Computed values

Crystal & Space group & System & Method & Remark & Result & observed \\
\hline
Nb3Sb & Pm-3n & - & DFT-PBEsol & - & atomic volume 18.0 Å³/atom & volume 18.19 Å³/atom (diffraction) \\
monoclinic GaAl2N2Sb & P21 & - & PET-OMAD-S (machine-learned potential) & - & isotropic shear modulus μ (Hill approximation) 61.38 GPa; polycrystalline Young's modulus (Hill) 157.4 GPa; ν_VRH 0.282; longitudinal wave velocity of the polycrystalline aggregate 6.302 km/s; S-wave velocity of the polycrystalline material 3.472 km/s; Debye temperature from elastic constants 468.5 K & - \\
rhombohedral ordered CdS0.25Se0.75 & R-3m & - & PET-OMat-S (machine-learned potential) & - & frequency of the lowest Γ-point optical mode (negative values denote imaginary frequencies) -36.31 cm-1 & - \\
monoclinic calcium hafnate (CaHfO3) & C2/m & - & DFT-r2SCAN & - & calculated smallest direct gap 4.275 eV & - \\
33R-silicon carbide & R3m & +3% biaxial strain in the (0001) plane & SG4 & - & calculated smallest direct gap 2.838 eV & unstrained SiC (cubic, F-43m): smallest direct gap 6.0 eV (300 K) \\
orthorhombic Zr2Ti3VO2 & Imm2 & -1.2% uniaxial strain along [010] & r2SCAN+D3(BJ)+SOC & - & atomic volume 14.0 Å³/atom & - \\
orthorhombic NaLi2Zr3Rh3Sn3 & Imm2 & - & DFT-HSE06 & - & atomic volume 17.0 Å³/atom & - \\
AgTlSnCl5F & P1 & - & DFT-r2SCAN & - & highest phonon frequency at q = 0 for the cell used in the calculation 478.8 cm-1; formation energy referenced to the P312 phases of AgTlSnF6 and AgTlSnCl6 -15.18 meV atom⁻¹ & - \\
monoclinic magnesium metavanadate (MgV2O6) & C2/m & -1.2% uniaxial strain along [100] & DFT-PBEsol & doubtful: a label or description may not fit the structure that was computed & length of lattice vector a 9.774 angstrom; length of lattice vector b 3.476 angstrom; unit cell dimension c 6.989 angstrom; ρ_calc 3.147 g/cm^3; mean NN distance 1.734 angstrom; shortest bond length from Mg to its first coordination sphere 2.023 angstrom & MgV2O6 (monoclinic brannerite-type, C2/m): a = 9.296, b = 3.5, c = 6.741 Å (powder XRD, on the paper's own axes) \\
cubic Laves phase LaMg2 & - & - & optPBE-vdW & - & electronic DOS in a window of about ±0.2 eV centered on the Fermi energy 0.965 states/eV per atom & - \\
tetragonal Cu2VS4 & P-42m & +2.4% biaxial strain in the (001) plane & DFT (LDA) & - & electronic DOS in a window of about ±0.2 eV centered on the Fermi energy 0.711 states/eV per atom; elastic strain energy 7.800 meV atom⁻¹; half-trace of the in-plane stress tensor (compression negative) 2.648 GPa & - \\
tetragonal Pt2Ni2AgIrAl6 & I4mm & - & LAK & - & electronic DOS in a window of about ±0.4 eV centered on the Fermi energy 0.316 states/eV per atom & - \\
orthorhombic ordered Cd0.5Hg0.5Te & Pmn21 & at 1 GPa & DFT-r2SCAN & - & atomic volume 34.5 Å³/atom & - \\
tetragonal Y3PdCu2 & P4/mmm & - & PET-MAD-S 1.6 (machine-learned potential) & - & atomic volume 21.0 Å³/atom & - \\
Mg6TiO8 & Fm-3m & - & PET-OMat-S (machine-learned potential) & - & compression modulus 136 GPa & - \\
monoclinic La2CrMoO8 & C2 & +2% uniaxial strain along [001] & DFT-PBEsol & doubtful & length of lattice vector a 7.340 angstrom; length of lattice vector b 11.61 angstrom & - \\